Calculated properties

Compound & Symmetry & Functional & Remark & Heat of formation [eV/atom] & observed \\
\hline
ordered Sn$_{2}$Se$_{2.5}$S$_{0.5}$ & P2/m & r2SCAN+D3(BJ) & - & -0.44 & - \\
Ti2Au3Ag & P4mm & DFT (LDA) & doubtful: it includes the strain energy of another functional's geometry & -0.39 & - \\
Cu$_{2}$CdSiSSe$_{3}$ & Cm & DFT-r2SCAN & - & -0.52 & - \\
LiLa$_{2}$CuO$_{2}$S$_{2}$ & P$\bar{4}$m2 & SevenNet-0 (machine-learned potential) & - & -2.29 & - \\
HfPt$_{3}$S$_{6}$Se$_{2}$ & P3m1 & optPBE-vdW & - & -0.76 & - \\
InBN$_{2}$ & P$\bar{4}$m2 & DFT (LDA) & doubtful: it includes the strain energy of another functional's geometry & -0.27 & - \\
Rb$_{2}$ScO$_{6}$Cl & Fm$\bar{3}$m & DFT-PBEsol & - & -0.96 & - \\
ScAgGa & Imm2 & PET-OMat-S (machine-learned potential) & - & -0.45 & - \\
Ta2Mo3VC3 & P3m1 & BEEF-vdW & - & -0.33 & - \\
Y$_{3}$ZrN$_{4}$ & Cmmm & DFT-PBEsol & - & -1.89 & - \\
Mg$_{2}$LaCu & F$\bar{4}$3m & LAK & - & -0.11 & - \\
TlClBr$_{2}$ & P1 & rVV10 & - & -0.77 & - \\
MgZn$_{3}$Se$_{2}$STe & Pm & PET-MAD-S 1.6 (machine-learned potential) & - & -0.96 & - \\
K$_{3}$RbAu$_{2}$P$_{2}$ & Pm & DFT-HSE06 & - & -0.50 & - \\
NbNi$_{4}$Ga & C2/m & DFT-PBEsol & - & -0.29 & - \\
NaLi$_{2}$P & R3m & RPA@r2SCAN & doubtful: it includes the strain energy of another functional's geometry & -0.66 & - \\
FePt$_{3}$ & P4/mmm & r2SCAN-L & - & -0.20 & FePt3 (Pm-3m): formation enthalpy = -82.78 kJ/mol (high-temperature direct synthesis calorimetry) \\
PbZnS2 & Pmn21 & DFT-PBEsol & - & -0.60 & - \\
In$_{7}$P$_{2}$As$_{3}$Sb$_{2}$ & R3m & DFT-HSE06 & - & -0.28 & - \\
n = 2 Ruddlesden–Popper Sr$_{3}$Ti$_{2}$O$_{7}$ & - & vdW-DF-C09 & doubtful: it includes the strain energy of another functional's geometry & -3.49 & - \\
ZrSn3SSe7 & P3m1 & DFT (LDA) & - & -0.61 & - \\
LaHfPd2 & P4/mmm & r2SCAN+SOC & - & -0.70 & - \\
AuAlSe$_{2}$ & P2/c & DFT-r2SCAN & - & -0.60 & - \\
RbNaZn$_{2}$P$_{2}$ & P$\bar{3}$m1 & SevenNet-0 (machine-learned potential) & - & -0.45 & - \\
InAl2PAs2 & P3m1 & DFT-r2SCAN & - & -0.54 & - \\
Heusler TiFe$_{2}$Sn & Fm$\bar{3}$m & BEEF-vdW & - & -0.25 & - \\
SrSn$_{2}$As$_{2}$ & R$\bar{3}$m & PBEsol+D3(BJ) & doubtful: it includes the strain energy of another functional's geometry & -0.59 & - \\
Pb$_{2}$SeBr$_{2}$ & R$\bar{3}$m & r2SCAN+rVV10 & - & -1.00 & - \\
cubic Ba2BiTaO6 & Fm-3m & DFT-r2SCAN & - & -2.75 & - \\
IrB$_{4}$ & R$\bar{3}$m & DFT-HSE06 & - & 0.06 & - \\
MgYAl$_{4}$ & Immm & DFT-PBEsol & - & -0.27 & - \\
BaPdCuGa & R3m & DFT-PBEsol & - & -0.44 & - \\